Simulation summary

When InGa₂AsSb₂ (P3m1) is calculated with rSCAN, the calculated E_g is 0.00 eV.
When Hf₂TaMoS₄Se₄ (C2/m) is calculated with r²SCAN+rVV10 (remark: not the ground state), the calculated E_g is 0.00 eV.
We ran vdW-DF2 on RbRhS2 (R3m) and found that its calculated E_g is 0.98 eV.
When Nb₂Ru₄Mo₃ (P-3m1) is calculated with HISS, the calculated E_g is 0.00 eV.
When Cu₂TiP₂ (P-3m1) (on the lattice of Cu2HfP2) is calculated with DFT-LDA, the calculated E_g is 0.00 eV.
When CaPtCN (P4/nmm) (on the lattice of CaNiCN) is calculated with SCAN, the calculated E_g is 0.00 eV.
We ran r²SCAN-L on Rb2NaLiTe2 (P-4m2) and found that its calculated E_g is 2.61 eV.
When ordered In₀.₂Al₀.₈Sb₀.₈As₀.₂ (Cm) is calculated with TPSSh, the calculated E_g is 1.44 eV.
When ordered PbSnS₁.₅Se₀.₅ (R-3m) is calculated with TPSSh, the calculated E_g is 0.18 eV.
Measurements on SrCu2O2 (I41/amd) find a band gap of 3.3 eV (298 K). We ran DFT (r2SCAN) on SrCu₂O₂ (I4₁/amd) and found that its calculated E_g is 2.14 eV.
We ran hybrid DFT (HSE06) on Mg₂LiAlSe₄ (Cm) and found that its calculated E_g is 2.87 eV.
When Hf₂N₂S (P6₃/mmc) is calculated with hybrid DFT (HSE06), the calculated E_g is 1.77 eV.
When PtSeTe (P-3m1) (-2.25% uniaxial strain along [1-100]) is calculated with DFT (r2SCAN), the calculated E_g is 0.00 eV.
We ran hybrid DFT (HSE06) on Sr₃Ca₃Pt₃Ag₂Au (C2) (-1.2% biaxial strain in the (100) plane) and found that its calculated E_g is 0.00 eV.
We ran DFT (PBEsol) on In₅AlN₆ (Pmm2) and found that its calculated E_g is 0.00 eV.
When Br2ICl (C2/m) is calculated with DFT-LDA, the calculated E_g is 1.17 eV.
We ran DFT-LDA on Rb₂ZnGeSe₄ (I-42m) and found that its calculated E_g is 1.55 eV.
When D022 VAl3 (I4/mmm) is calculated with r²SCAN+rVV10, the calculated E_g is 0.00 eV.
We ran HSE06+D3(BJ) on ZrSn2S5Se (P3m1) and found that its calculated E_g is 1.11 eV.
Measurements on MgGeN2 (Pna21) find a band gap of 4.28 eV (film, optical transmittance). We ran PBE0 on MgGeN₂ (P3m1) (-1% uniaxial strain along [0001]) and found that its calculated E_g is 2.19 eV.
When HfSSe (P3m1) (-4.5% biaxial strain in the (0001) plane) is calculated with HSE06+D3(BJ), the calculated E_g is 0.59 eV.
When Cu₂ZnSnSe₂S₂ (Cmm2) is calculated with hybrid DFT (HSE06) (remark: doubtful), the calculated E_g is 0.73 eV.
We ran DFT (r2SCAN) on BeZn3S2Se2 (Amm2) and found that its calculated E_g is 2.60 eV.
When ordered Zn₀.₅Mg₀.₅Se₀.₂₅Te₀.₇₅ (R3m) (on the lattice of Cd2Mg2SeTe3) is calculated with hybrid DFT (HSE06), the calculated E_g is 1.97 eV.